chalcopyrite manganese germanium diarsenide | r²SCAN | calculated smallest valence-to-conduction band separation at the same k-point: 1.38 eV
fcc aluminum | MS2 | elastic constant C33: 118 GPa | elastic constant C44: 30.9 GPa | elastic constant C66: 30.9 GPa [measured: C44 28.34 GPa (single crystal, 300 K)]
Ag₇PbP₃S₁₂ (P2₁/c) | rVV10 | ΔHf: -0.2 eV atom⁻¹
hcp thulium | MS2 | B0: 48 GPa [measured: bulk modulus 44.5 GPa (CRC handbook value)]